DFT results

GdPd (Cmcm, orthorhombic); PBE0; formation energy -0.9 eV per atom; vs measured: formation enthalpy -165.2 kJ/mol (powder, direct synthesis calorimetry)